Simulation summary

1. CdZnBe2Se4 (space group I-4): GW (G₀W₀@HSE06) calculated band gap 3.76 eV
2. Zn2SrP2 (space group I4/mmm): HSE03 calculated band gap 0.70 eV; vs experimental value: Zn2SrP2 (P-3m1): optical gap = 1.7 eV (an indirect gap, at an unstated temperature, from a diffuse-reflectance Tauc plot, on a powder)
3. ZrRu3B (space group Pm-3m), on the lattice of TaRu3B: MS1 calculated band gap 0.00 eV
4. Al2PAs (space group P21/m): r2SCAN calculated band gap 0.61 eV